First-principles data

orthorhombic Na3CuO2 (space group Ibam, No. 72) was studied in r2SCAN, where its calculated band gap equals 1.56 eV.
monoclinic Ge2P2S6 (space group Pc, No. 7) was studied in G0W0 with spin-orbit coupling, where its calculated band gap equals 3.27 eV.
Within r2SCAN0, triclinic Ca7Ag(O2)8 (space group P1, No. 1) is found to have a calculated band gap of 2.27 eV.
Within G0W0 with spin-orbit coupling, cubic ordered Cd0.875Zn0.125Te (space group F-43m, No. 216) is found to have a calculated band gap of 1.51 eV.
Within HSE06, NaFeSnO4 (space group Pmc21) is found to have a calculated band gap of 2.92 eV.
cubic Fe4Co8Ga3Si (space group Pm-3m, No. 221) was studied in r2SCAN, where its calculated band gap equals 0.00 eV.
Mg8Sc15TiO32 (space group R-3m) was studied in PBE0, where its calculated band gap equals 3.14 eV.
triclinic lithium ditungstate (Li2W2O7) (space group P-1, No. 2) was studied in HSE06, where its calculated band gap equals 5.13 eV. Measurements on Li2W2O7 (P-1) find an optical gap of 4.03 eV (powder, absorption onset in UV-Vis diffuse reflectance).
Within HSE06, CuGe2As3 (space group Cc) is found to have a calculated band gap of 0.10 eV.
Within r2SCAN+D4, tetragonal lithium tellurate (Li2TeO4) (space group P4_122, No. 91) is found to have a calculated band gap of 3.31 eV.
orthorhombic Sc4TeS2 (space group Cmcm, No. 63) was studied in PBEsol, where its calculated band gap equals 0.00 eV.
Within HSE06, Ag2HgSI2 (space group Cmc21) is found to have a calculated band gap of 2.42 eV.
CuV5O12 (space group C2) was studied in HSE06, where its calculated band gap equals 1.14 eV.
orthorhombic Cu8Hg3Ge4OsTe8S8 (space group Imm2, No. 44) was studied in HSE06, where its calculated band gap equals 0.00 eV.
tetragonal Ba2ZnN2 (space group I4/mmm, No. 139) was studied in QSGW, where its calculated band gap equals 2.21 eV.
tetragonal SrRu2As2 (space group I4/mmm, No. 139) was studied in r2SCAN, where its calculated band gap equals 0.00 eV. Experimentally, it has a band gap of 0 eV (a metal, no gap).
monoclinic Cu16Si8OSe16S7 (space group Pm, No. 6) was studied in r2SCANh, where its calculated band gap equals 1.76 eV.
Within an optimally tuned hybrid with spin-orbit coupling, trigonal AlGeSe3 (space group P-31m, No. 162) is found to have a calculated band gap of 2.47 eV.
Within G0W0 with spin-orbit coupling, h-yttrium indium oxide is found to have a calculated band gap of 4.00 eV. When YInO3 (P63cm) is measured, the band gap is 3.8 eV (powder, diffuse reflectance edge).
Within r2SCAN, cubic YZr26P27 (space group Fm-3m, No. 225) is found to have a calculated band gap of 0.00 eV.
Within HSE06, rhombohedral Ba2Zr7O16 (space group R-3, No. 148) is found to have a calculated band gap of 5.43 eV.
monoclinic SbAs3Te6 (space group Cm, No. 8) was studied in r2SCANh, where its calculated band gap equals 0.71 eV.
trigonal barium manganese niobate (Ba3MnNb2O9) (space group P-3m1, No. 164) was studied in HSE06, where its calculated band gap equals 2.87 eV.
Within r2SCAN, monoclinic Th2C2Se (space group C2/c, No. 15) is found to have a calculated band gap of 0.00 eV.